Calculations on ordered Hf$_{0.2}$Zr$_{0.8}$Se$_2$ (space group P$\bar{3}$m1, no. 164) with r2SCAN+rVV10 yield a lowest q = 0 optical phonon frequency ν$_{opt}$ (minus sign if imaginary) of 13.64 1/cm. Calculations on InAl3P2SbAs (space group Amm2) with mBJ yield a calculated direct band gap of 0.775 eV. Calculations on gamma-GaSe with SCAN+rVV10 yield a volume per atom of 24.4 A^3/atom. In the lab, GaSe (P63/mmc) shows a volume of 24.24 Å³/atom (diffraction). With MACE-MPA-0 (machine-learned potential), we obtain for LuZr$_2$N$_3$ (space group I4/mmm, no. 139) a volume per atom of 12.4 A^3/atom. With AM05, we obtain for MgSn$_5$ (space group P$\bar{6}$2m, no. 189) a volume per atom of 25.3 A^3/atom. With r2SCAN+D3(BJ), we obtain for Fr$_2$CdH$_4$ (space group I4/mmm, no. 139) (applied [001]–[110] shear of +3.6%) a strain-induced change in total energy of 0.568 meV atom⁻¹ and a shear stress of 0.249 GPa. Calculations on Fr2AgAsCl6 (space group Fm-3m) (+2.4% biaxial strain in the (001) plane, other dimensions held) with DD-RSH-CAM yield a calculated band-gap energy of 3.13 eV. With r2SCAN-L, we obtain for Mg2Pd2Al (space group Immm) (remark: doubtful: it includes the strain energy of another functional's geometry) a formation enthalpy of -0.60 eV/atom. With r²SCAN, we obtain for ordered AlP$_{0.8}$As$_{0.2}$ (space group I$\bar{4}$, no. 82) (at 0.5 GPa) a lowest q = 0 optical phonon frequency ν$_{opt}$ (minus sign if imaginary) of 148.6 1/cm, a κ$_l$,avg (300 K) of 49.72 W m⁻¹ K⁻¹, a phonon thermal conductivity κ$_{ph}$ in the plane normal to c at 300 K of 49.66 W m⁻¹ K⁻¹, a c-axis component of the lattice thermal conductivity tensor at 300 K of 49.84 W m⁻¹ K⁻¹ and a mean phonon thermal conductivity κ$_{ph}$ at 300 K, excluding phonon-isotope scattering of 49.72 W m⁻¹ K⁻¹. With PET-OMat-S+D3(BJ) (machine-learned potential), we obtain for CuSiO$_3$ (space group Pmma, no. 51) (under uniaxial strain of +1.5% in the [010] direction) (remark: not the ground state; without LO-TO splitting) an ω$_{max}$(Γ) of 959 1/cm. With r²SCAN, we obtain for ordered CaZn$_2$STe$_{0.5}$Se$_{1.5}$ (space group C2, no. 5) a mean distance d$_{avg}$ of the 4 nearest atoms from the Ca site of 2.746 angstrom. Calculations on PdNiGeSi (space group Pmc2$_1$, no. 26) with SevenNet-0 (machine-learned potential) (remark: doubtful: it relaxed to a cell whose proportions differ from the given one's by over 8%) yield a lowest q = 0 optical phonon frequency ν$_{opt}$ (minus sign if imaginary) of 83.24 1/cm. With HSE06, we obtain for Na$_2$Pd$_3$O$_4$ (space group Immm, no. 71) (under uniaxial strain of +2% in the [001] direction) (remark: without LO-TO splitting) an ω$_{max}$(Γ) of 614 1/cm. With PBEsol, we obtain for YScLu$_4$Ta$_2$O$_{14}$ (space group C2/m, no. 12) (remark: doubtful: the cell and its end members may not have kept one structure) an E$_{mix}$ (ref. YLu$_2$TaO$_7$ and ScLu$_2$TaO$_7$, both Cmcm) of -3.263 meV atom⁻¹. Calculations on Sn$_2$O$_3$ (space group P2$_1$/c, no. 14) (constrained to the Pb$_2$O$_3$ lattice) with r²SCAN yield a lowest q = 0 optical phonon frequency ν$_{opt}$ (minus sign if imaginary) of 61.34 1/cm, a relative permittivity ε$_r$ (electronic contribution, averaged over directions) of 5.556 and a zero-frequency electronic refractive index (directional average) of 2.357. With r2SCAN+D3(BJ)-ATM, we obtain for ordered LiIn$_{0.5}$Al$_{0.5}$SeS (space group C2, no. 5) a formation enthalpy of -1.25 eV/atom. With PBEsol, we obtain for Cu$_2$As (space group Fm$\bar{3}$m, no. 225) (constrained to the Rh$_2$As lattice) a density of states within about 0.2 eV of the Fermi energy of 0.390 states/eV per atom, a mean carrier speed at the Fermi energy of 8.026 10⁵ m/s, an isotropically averaged Drude plasma energy of 6.714 eV and a direction-averaged ρλ of 9.077 10⁻¹⁶ Ω m². With PBEsol, we obtain for chalcopyrite AgAlS$_2$ (space group I$\bar{4}$2d, no. 122) an elastic modulus C$_{44}$ of 25.64 GPa, a frequency of the highest optical mode at Γ in the computed cell of 435.4 1/cm, a ν (Hill average) of 0.370, a v$_L$ (polycrystal) of 5.073 km/s, a speed of sound (shear waves, polycrystal) of 2.301 km/s and a Debye temperature from elastic constants of 281.4 K. Calculations on FrOsF6 (space group R-3m) (-1% biaxial strain in the (10-10) plane) with HSE06 yield a calculated band-gap energy of 3.72 eV. With r²SCAN, we obtain for Zr$_2$CrFe$_3$ (space group R$\bar{3}$m, no. 166) (remark: not the ground state; doubtful) a magnetic moment of 0.62 μB per atom. With HSEsol, we obtain for Al$_3$Ga$_3$P$_4$As$_2$ (space group P3m1, no. 156) a calculated direct band gap of 2.160 eV. With PBEsol, we obtain for In3GaAl2N6 (space group P3m1) (remark: without LO-TO splitting) an ω$_{max}$(Γ) of 779 1/cm. Calculations on Ca$_2$N$_2$H (space group C2/c, no. 15) with PBEsol yield a volume per atom of 14.4 A^3/atom. Calculations on CsHS (space group P2$_1$/m, no. 11) with HSE06+BSE yield a binding energy of the lowest Q = 0 exciton of 1.271 eV, a spectral position of the lowest-energy bright exciton of 3.001 eV and a n(589 nm) with excitonic effects of 1.899. With PET-OMat-S (machine-learned potential), we obtain for AgCuHgGeTe4 (space group I-4) (remark: without LO-TO splitting) an ω$_{max}$(Γ) of 206 1/cm. With optB88-vdW, we obtain for Y6Al2O (space group Fm-3m) a formation enthalpy of -0.91 eV/atom. With PBEsol, we obtain for Li$_6$NBr$_3$ (space group P$\bar{3}$m1, no. 164) a lowest q = 0 optical phonon frequency ν$_{opt}$ (minus sign if imaginary) of 57.39 1/cm. Calculations on MgNiO2 (space group I41/amd) (+2% biaxial strain in the (001) plane) with MACE-MPA-0 (machine-learned potential) (remark: not the ground state) yield a lowest q = 0 optical phonon frequency ν$_{opt}$ (minus sign if imaginary) of 171.4 1/cm. With HSE06, we obtain for Cs$_2$TiBr$_4$Cl$_2$ (space group I4/mmm, no. 139) a calculated direct band gap of 2.614 eV. With r²SCAN, we obtain for Cd3ZnSe4 (space group Amm2) (+2.4% shear strain between [010] and [100]) a strain-induced change in total energy of 0.500 meV atom⁻¹ and a shear stress of 0.245 GPa. With HSE12, we obtain for ordered Cd$_{0.75}$Hg$_{0.25}$Te (space group R3m, no. 160) (at 2 GPa) a volume per atom of 33.6 A^3/atom. Calculations on Ge$_6$SiC (space group R3m, no. 160) (+1% strain along [0001], no Poisson relaxation) with optB86b-vdW yield a calculated band-gap energy of 0.00 eV.